Crystal; Symmetry; Case; Functional; Remark; Result; measured
TaRu; P4/mmm, #123; -0.5% biaxial strain parallel to (100); TM; -; volume 15.6 Å³ per atom; unstrained TaRu (P4/mmm): volume 15.37 Å³/atom (diffraction)
decane; P-1, #2; under 1 GPa; mBJ; doubtful; hole mass (harmonic mean over directions) 4.481 m_e; -
CrPt2Al4; R-3m, #166; -; PBEsol; -; volume 15.1 Å³ per atom; -
In2SnSTe2; P3m1, #156; -; r2SCAN; -; volume 28.8 Å³ per atom; -
YGa12; Fm-3m, #225; -; r2SCAN; -; "density 5.290 g/cm³; mean distance to the nearest neighbour 2.478 Å; lattice constant a 10.51 Å; mean distance from the Ga site to its 5 nearest neighbours 2.502 Å"; -
Ti2Ta2N3; I4/mmm, #139; in the Ti2W2N3 lattice; SOGGA; -; density of states within about 0.2 eV of the Fermi level 0.461 states/eV per atom; -
V2MoSn; Ama2, #40; +1.5% biaxial strain parallel to (010); r2SCAN; -; "lattice constant a 5.055 Å; lattice constant b 6.940 Å; lattice constant c 7.191 Å; density 8.334 g/cm³; mean distance to the nearest neighbour 2.551 Å; shortest distance from Sn to its first shell of neighbours 2.754 Å"; -
BaCuSeO6; P312; -; PBEsol+DMFT; -; "largest lasting moment of a d shell in the paramagnet 0.215 μB; largest instantaneous moment of a d shell 0.964 μB; mass enhancement of the quasiparticles 1.224"; -
PtNi4; I4/m, #87; +0.8% biaxial strain parallel to (001); BLYP; -; net moment 0.56 μB per atom; -
SrCd2As2; P-3m1, #164; -; SevenNet-0 (machine-learned potential); -; lowest optical phonon at the zone centre (negative if imaginary) 51.34 cm⁻¹; -
Na5InF8; R-3m, #166; initial space group C2/m; PBEsol; -; "onset of strong absorption (10 per μm) 6.605 eV; reflectance at 589 nm 2.518 %; refractive index at 589 nm 1.377; extinction coefficient at 589 nm 0.000; refractive index at 193 nm 1.534; extinction coefficient at 193 nm 0.126"; -
GdAgSe2; I41md, #109; under 6 GPa; PBEsol; -; "lattice constant a 5.573 Å; lattice constant c 11.23 Å; density 8.055 g/cm³; mean distance to the nearest neighbour 2.787 Å; shortest distance from Ag to its first shell of neighbours 2.787 Å; longest distance from Ag to its first shell of neighbours 2.808 Å"; GdAgSe2 (tetragonal, AgYbS2 type, I41md) at ambient pressure: density 7.03 g/cm³ (X-ray)
Ir2PtAl3; P4/mmm; on the lattice of Co2PtAl3; TPSS; -; density of states within about 0.2 eV of the Fermi level 0.190 states/eV per atom; -
Sr2LuSbO6; C2/m, #12; -; r2SCAN; -; bulk modulus 154 GPa; -
MoTe2F; R-3m, #166; -; PBEsol+DMFT; -; calculated band gap 0.00 eV; -
ordered TiI2.5Br0.5; Amm2, #38; +3% biaxial strain parallel to (001), zero out-of-plane strain; rev-vdW-DF2; doubtful: two programs disagree under rev-vdW-DF2; energy relative to the unstrained cell 6.076 meV/atom; -